First-principles data

With HSE06+D3, we obtain for GaSBr [Pmn2_1] a ΔEf of -0.88 eV per atom.

With PBE0, we obtain for Be2GeO4 [I-42d] a ΔEf of -2.32 eV per atom.

Calculations on Rb2CuOsO6 (rubidium copper osmium oxide) [I4/mmm] with r²SCAN+U yield a ΔEf of -1.32 eV per atom.

Calculations on ScVCoB6 (scandium vanadium cobalt boride) [Pmma] with r2SCAN yield a ΔEf of -0.69 eV per atom.

With r2SCAN, we obtain for TiMo3N4 [Amm2] a ΔEf of -0.84 eV per atom.

With r²SCAN+U, we obtain for MoO3 (molybdenum oxide) [Ama2] a ΔEf of -1.83 eV per atom. In experiments on MoO3 (orthorhombic MoO3 type, Pnma), the formation enthalpy is -180.3 kcal/mol (298 K).

With r²SCAN+rVV10, we obtain for InSiSe3 [C2/m] a ΔEf of -0.62 eV per atom.

With r2SCAN, we obtain for Zr2Nb2In intermetallic [I4/mmm] a ΔEf of -0.16 eV per atom.

With HSE06, we obtain for CsAl3GeSb2 [P4_2/mmc] a ΔEf of -0.26 eV per atom.

With r²SCAN+rVV10, we obtain for Sr3Sn4S5 (strontium tin sulfide) [R-3m] a ΔEf of -1.33 eV per atom.

With r2SCAN, we obtain for CdInGeAsSeCl2 [P3m1] a ΔEf of -0.77 eV per atom.

Calculations on LiCaBr3Cl2 [P2_1] with HSEsol yield a ΔEf of -1.55 eV per atom.

With r2SCAN, we obtain for ordered Mg0.25Zn0.75Ag [Im-3m] a ΔEf of -0.07 eV per atom.

With r²SCAN+U, we obtain for CdV2O6 (cadmium vanadium oxide) [Pbcn] a ΔEf of -2.16 eV per atom.

Calculations on NaCuO2 (sodium copper oxide) [Amm2] with r²SCAN+U yield a ΔEf of -1.12 eV per atom.

With HSE06, we obtain for PbTi3O7 (lead titanium oxide) [P2_1/m] a ΔEf of -2.84 eV per atom.

Calculations on Eu2AgInAs2H2 [P-4m2] with r2SCAN yield a ΔEf of -0.69 eV per atom.

Calculations on Ni2Pt3 intermetallic [C2/m] with r2SCAN yield a ΔEf of -0.09 eV per atom.

With r²SCANh, we obtain for Te2Se [P2/c] a ΔEf of 0.02 eV per atom.

With r2SCAN, we obtain for TlPb2LaSnSe4S [P6_3mc] a ΔEf of -1.02 eV per atom.

Calculations on BeAl2O4 [R-3] with r2SCAN yield a ΔEf of -3.19 eV per atom. Experimentally, BeAl2O4 (Pnma) has a formation enthalpy of -2301 kJ/mol (298 K, Kubaschewski's thermochemical tables).

With r2SCAN, we obtain for Li4Al2Ti5Nb4O25 [P1] a ΔEf of -2.97 eV per atom.

With r2SCAN, we obtain for LaAlN2 (lanthanum aluminum nitride) [P2_12_12_1] a ΔEf of -1.44 eV per atom.

Calculations on Cs3ScSi2O6F2 [P-3m1] with r2SCAN yield a ΔEf of -3.01 eV per atom.

Calculations on Ac2O2Te [I4/mmm] with r²SCAN+rVV10 yield a ΔEf of -3.32 eV per atom.

Calculations on WRe8Ir [Amm2] with r2SCAN yield a ΔEf of -0.03 eV per atom.

Calculations on SiC2 [P4_2/mmc] with r2SCAN yield a ΔEf of 0.51 eV per atom.

With r2SCAN, we obtain for Rb2ZnAlAs2Br [I-4m2] a ΔEf of -1.01 eV per atom.

With r²SCAN+rVV10, we obtain for Be3P2 (beryllium phosphide) [I-42d] a ΔEf of -0.33 eV per atom.

Calculations on CuBe2GaS4 (copper beryllium gallium sulfide) [I-4] with HSE06 yield a ΔEf of -0.95 eV per atom.

With r2SCAN, we obtain for Hf4B2N3 [P-3m1] a ΔEf of -1.60 eV per atom.

Calculations on Zr6NbN8 (zirconium niobium nitride) [Cm] with r2SCAN yield a ΔEf of -1.80 eV per atom.